1. Ti4CoAlN2 (P-6m2): DFT (r2SCAN) volume 12 Å³ per atom
2. TiRu3Al6 (Amm2), pressurized to 20 GPa: DFT (PBEsol) volume 13 Å³ per atom
3. GeSn2C2 (R3m): DFT (PBEsol) volume 17 Å³ per atom
4. LiC (Immm), +1% biaxial strain in the (010) plane: PBEsol+D3(BJ) volume 11 Å³ per atom; vs experiment: unstrained LiC (Immm): volume 11.99 Å³/atom (diffraction)
5. K2AgCoF6 (Fm-3m): DFT (PBEsol) volume 15 Å³ per atom
6. Mn3IrN (P-4m2): DFT (PBE) volume 12 Å³ per atom; vs experiment: Mn3IrN (Pm-3m): volume 11.98 Å³/atom (diffraction)
7. SnNbH4 (R-3m): DFT (PBEsol) volume 9 Å³ per atom
8. SnGeC14 (P-4m2), biaxially strained by -1% in the (001) plane: GFN1-xTB (tight binding) volume 7 Å³ per atom
9. pilsenite (Bi4Te3) (R-3m), -1.5% biaxial strain in the (0001) plane: DFT (PBE) volume 36 Å³ per atom; vs experiment: unstrained Bi4Te3 (R-3m): volume 34.22 Å³/atom (diffraction)
10. SnGeSeTe (Pmn2_1), ε_[001] = +2%, uniaxial: rev-vdW-DF2 volume 28 Å³ per atom
11. AlGa3P4 (P-43m): DFT (r2SCAN) volume 20 Å³ per atom
12. NiInSn (F-43m): RPBE volume 21 Å³ per atom
13. Cu3Au-type NaPb3: DFT-LDA volume 27 Å³ per atom; vs experiment: volume 28.93 Å³/atom (diffraction)
14. WMoSSe3 (P3m1), ε_[11-20] = -1.6%, uniaxial: MACE-MPA-0+D3(BJ) (machine-learned potential) volume 20 Å³ per atom
15. NaZnSb (P4/nmm): DFT (PBE) volume 25 Å³ per atom; vs experiment: volume 24.61 Å³/atom (diffraction)
16. SnSiO4 (Cmmm): DFT-LDA volume 10 Å³ per atom
17. HfPtSe4 (P2/m), pressurized to 4 GPa: PBE+D3(BJ) volume 21 Å³ per atom
18. WRe3B8 (Imm2), biaxially strained by +1.2% in the (001) plane: PET-OMAD-S (machine-learned potential) volume 9 Å³ per atom
19. Ru7Co (P4/mmm), -0.8% uniaxial strain along [001]: SevenNet-l3i5 (machine-learned potential) volume 14 Å³ per atom
20. L12 PdCu3 (Pm-3m), biaxially strained by +1% in the (111) plane: r²SCAN+SOC volume 13 Å³ per atom; vs experiment: unstrained PdCu3 (Pm-3m): volume 12.56 Å³/atom (diffraction)
21. trigonal GeSb4Te7, biaxially strained by +1.2% in the (0001) plane: rVV10 volume 33 Å³ per atom
22. InAlN2 (Pmc21), +1.6% biaxial strain in the (001) plane: PET-OMat-S (machine-learned potential) volume 13 Å³ per atom
23. CdS (P6_3/mmc): r²SCAN+rVV10 volume 20 Å³ per atom; vs experiment: CdS (F-43m): volume 24.81 Å³/atom (diffraction)
24. W4SeTe7 (Pm): PBE+D3(BJ) volume 24 Å³ per atom
25. In4P3As (R-3m): DFT (r2SCAN) volume 21 Å³ per atom
26. Pb4GeSeTe4 (R3m), biaxially strained by -0.8% in the (0001) plane: MACE-MPA-0 (machine-learned potential) volume 33 Å³ per atom
27. ZrTiV2Co4Si4 (Pm), biaxially strained by -1% in the (001) plane: DFT (r2SCAN) volume 13 Å³ per atom
28. InN, pressurized to 3 GPa: MACE-MPA-0 (machine-learned potential) volume 16 Å³ per atom; vs experiment: InN (P63mc) at ambient pressure: volume 15.39 Å³/atom (diffraction)
29. Pb2CdTe3 (P-3m1): MACE-MPA-0 (machine-learned potential) volume 33 Å³ per atom
30. CuBiSCl2 (Cmcm), +1% uniaxial strain along [100]: PBE+D3(BJ) volume 21 Å³ per atom; vs experiment: unstrained CuBiSCl2 (Cmcm): volume 21.81 Å³/atom (diffraction)
31. Ga3AlO6 (R3), biaxially strained by +1.5% in the (0001) plane: DFT (PBE) volume 10 Å³ per atom
32. Sr2ZrHfO6 (P4mm): SevenNet-l3i5 (machine-learned potential) volume 15 Å³ per atom